Calculated properties

At the PBE+D3 level, Ge7Si (Cm) shows an enthalpy of formation of 0.01 eV/atom. According to PET-MAD-S 1.6 (machine-learned potential), BaCaNb2O6 (P4/mmm) (under uniaxial strain of +2.25% in the [100] direction) has an E_strained − E_unstrained of 5.835 meV/atom and a uniaxial stress (tension positive) of 6.033 GPa. According to SevenNet-0 (machine-learned potential), indium monosulfide (InS) (Fm-3m) (under an applied pressure of 1 GPa) has a cell volume per atom of 23.2 Å³ per atom. Experiment gives InS (Pnnm) at ambient pressure a volume of 23.29 Å³/atom (diffraction). According to HSE03, BaSrZr2O6 (R3m) has a calculated band gap of 4.70 eV.